{"formula": "elpasolite Cs2NaScF6", "sg": "Fm-3m", "xc": "DFT (r2SCAN)", "calculated gap's slope with the logarithm of the volume [eV]": -0.63, "gap's slope with pressure [meV per GPa]": 15.3, "calculated least direct gap's slope with the logarithm of the volume [eV]": -0.95}
{"formula": "monoclinic Pd7Ag2Hg3Te4", "sg": "P2/m", "xc": "r2SCAN+rVV10", "shear modulus [GPa]": 25, "Young's modulus [GPa]": 69}
{"formula": "LaAu2Sb", "sg": "P63/mmc", "xc": "DFT (r2SCAN)", "energy of formation [eV per atom]": -0.86}
{"formula": "Li2CaPb", "sg": "Fm-3m", "xc": "r2SCAN+rVV10", "energy of formation [eV per atom]": -0.52}
{"formula": "cubic Na3TaTe4", "sg": "P-43m", "xc": "DFT (r2SCAN)", "energy of formation [eV per atom]": -0.76}
{"formula": "tetragonal LiGaH4", "sg": "I41/amd", "xc": "DFT (PBEsol)", "net moment [μB per atom]": 0.00}
{"formula": "monoclinic NaSbTe2", "sg": "C2/c", "xc": "DFT (r2SCAN)", "energy of formation [eV per atom]": -0.54}
{"formula": "KBa3Nd2Zn12", "sg": "Imm2", "xc": "DFT (r2SCAN)", "density [g/cm³]": 5.64, "energy above competing phases [meV/atom]": 62, "states at Fermi level [per eV per atom]": 0.65}
{"formula": "tetragonal Fe2NiIrAl", "sg": "I4mm", "xc": "DFT (r2SCAN)", "energy of formation [eV per atom]": -0.39}
{"formula": "orthorhombic Tm2TeS2", "sg": "Immm", "xc": "DFT (r2SCAN)", "volume [Å³ per atom]": 24.0}
{"formula": "TlS", "sg": "Pa-3", "xc": "DFT (r2SCAN)", "density [g/cm³]": 5.97, "energy above competing phases [meV/atom]": 107, "cohesive energy [eV/atom]": 2.75, "measured": "TlS (tetragonal, I4/mcm): density = 7.62 g/cm³"}
{"formula": "RbNi2P2", "sg": "C2/m", "xc": "r2SCAN+rVV10", "net moment [μB per atom]": 0.00}
{"formula": "triclinic Cr3TiO6", "sg": "P1", "xc": "r2SCAN+U", "net moment [μB per atom]": 0.20}
{"formula": "monoclinic Sr2Pt3O8", "sg": "C2/m", "xc": "DFT (r2SCAN)", "volume [Å³ per atom]": 12.7}
{"formula": "monoclinic NaNi3O6", "sg": "Cm", "xc": "DFT (r2SCAN)", "volume [Å³ per atom]": 11.5}
{"formula": "orthorhombic LaAgAu", "sg": "Pnma", "case": "without spin polarization", "xc": "DFT (r2SCAN)", "calculated band gap [eV]": 0.00}
{"formula": "monoclinic SbSe2I7", "sg": "P21/m", "xc": "hybrid DFT (HSE06)", "calculated band gap [eV]": 1.09}
{"formula": "tetragonal Li8Fe3N6", "sg": "P-4m2", "xc": "DFT (r2SCAN)", "net moment [μB per atom]": 0.00}
{"formula": "CsHfF5", "sg": "P4/mmm", "xc": "DFT (r2SCAN)", "density [g/cm³]": 4.45, "energy above competing phases [meV/atom]": 64, "cohesive energy [eV/atom]": 5.44}
{"formula": "SrPt5", "sg": "P6/mmm", "xc": "DFT (r2SCAN)", "density [g/cm³]": 15.75, "cohesive energy [eV/atom]": 5.63, "states at Fermi level [per eV per atom]": 0.50, "measured": "density = 16.14 g/cm³ (Cu5Ca type)"}
{"formula": "ellisite (Tl3AsS3)", "sg": "R3m", "xc": "DFT (PBE)", "density [g/cm³]": 6.36, "energy above competing phases [meV/atom]": 11, "cohesive energy [eV/atom]": 2.91, "measured": "density = 7.04 g/cm³ (ellisite, X-ray density, X-ray diffraction)"}
{"formula": "hexagonal BaPa2O6", "sg": "P63/mcm", "xc": "r2SCANh", "calculated least direct gap [eV]": 4.82, "density [g/cm³]": 6.82, "energy above competing phases [meV/atom]": 99}
{"formula": "LiF", "sg": "Pm-3m", "xc": "DFT (r2SCAN)", "net moment [μB per atom]": 0.00}
{"formula": "monoclinic Tl2Au2P2Se6", "sg": "C2/m", "xc": "r2SCAN+rVV10", "net moment [μB per atom]": 0.00}
{"formula": "tetragonal NaCu2Sb2", "sg": "P4/nmm", "xc": "r2SCAN+rVV10", "energy of formation [eV per atom]": -0.11}
{"formula": "orthorhombic KSc2F7", "sg": "Cmmm", "xc": "DFT (r2SCAN)", "calculated band gap [eV]": 6.22}
{"formula": "tetragonal Ca2ZnN2", "sg": "I4/mmm", "case": "start: r²SCAN", "xc": "G0W0 from r2SCAN", "least direct gap by G0W0 from r2SCAN [eV]": 2.30, "excess of the least direct gap over the band gap by G0W0 from r2SCAN [eV]": 0.40, "measured": "smallest direct gap = 1.9 eV (crystalline Ca2ZnN2, powder)"}
{"formula": "tetragonal ScHfNiC3", "sg": "P4/nmm", "xc": "DFT (r2SCAN)", "net moment [μB per atom]": 0.00}
{"formula": "trigonal V3Co2Ru4Be3", "sg": "P-3m1", "xc": "DFT (r2SCAN)", "volume [Å³ per atom]": 11.5}
{"formula": "AlN", "sg": "Fm-3m", "xc": "DFT (r2SCAN)", "volume [Å³ per atom]": 8.2, "measured": "AlN (P63mc): volume = 10.43 Å³/atom (diffraction)"}
{"formula": "orthorhombic EuPt2Al2", "sg": "Fmmm", "xc": "DFT (r2SCAN)", "density [g/cm³]": 10.19, "energy above competing phases [meV/atom]": 134, "cohesive energy [eV/atom]": 5.15, "states at Fermi level [per eV per atom]": 0.64}
{"formula": "orthorhombic KB2H7", "sg": "P21212", "xc": "DFT (PBE)", "volume [Å³ per atom]": 11.6}